Simulation summary

Crystal; Symmetry; System; observed; Method; Result
moissanite-6H (carborundum); -; -2.4% biaxial strain in the (11-20) plane; -; PET-OMat-S (machine-learned potential); "energy relative to the unstrained cell 20.85 meV/atom; mean in-plane stress, positive in tension -13.55 GPa"
GeSi5N8; R-3m; at 3 GPa; -; PBE; change in volume -1.044 %
HfZrCl8; P2; -; -; SevenNet-0+D3(BJ) (machine-learned potential); energy of formation -1.99 eV per atom
ilmenite TiFeO₃; R3̄; -; ordered moment 4 μB (ilmenite, for Fe); r2SCAN; largest spin moment on one atom 3.680 μB
tetragonal strontium magnesium molybdenum oxide; -; -1.2% uniaxial strain along [100]; unstrained Sr2MgMoO6 (P-1): volume 12.27 Å³/atom (diffraction); PBEsol; volume 12.1 Å³ per atom
Mg1 P2 S6 Sn1; -; 2D sheet, -0.8% biaxial strain in its plane; -; r2SCAN; "hole mass (harmonic mean over directions) 0.841 m_e; energy relative to the unstrained cell 1.177 meV/atom; mean in-plane stress, positive in tension -0.619 N/m"
O5 V1 W1; Amm2; -; -; PBEsol; net moment 0.10 μB per atom
Cd1 Ni2 O4; I4₁/amd; -; -; BLYP; net moment 0.29 μB per atom
O6 Sc1 Sr2 Ta1; C2/c; -; -; PBEsol; "lattice constant a 7.978 Å; lattice constant b 8.095 Å; lattice constant c 8.003 Å; density 6.389 g/cm³; mean distance to the nearest neighbour 2.114 Å; β of the conventional cell 90.03 °"
O6 Sn1 Sr2 Zr1; Pmm2; -; -; HSE06@PBE; computed smallest direct gap 4.762 eV
Al1 Ga5 Sb6; P3m1; +1.5% biaxial strain in the (11-20) plane, other dimensions held; -; r2SCAN; "energy relative to the unstrained cell 4.923 meV/atom; mean in-plane stress, positive in tension 1.843 GPa"
Ga4C; Pm-3m; -; -; r2SCAN; "density of states within about 0.2 eV of the Fermi level 0.415 states/eV per atom; energy relative to the P-43m structure 210.4 meV/atom"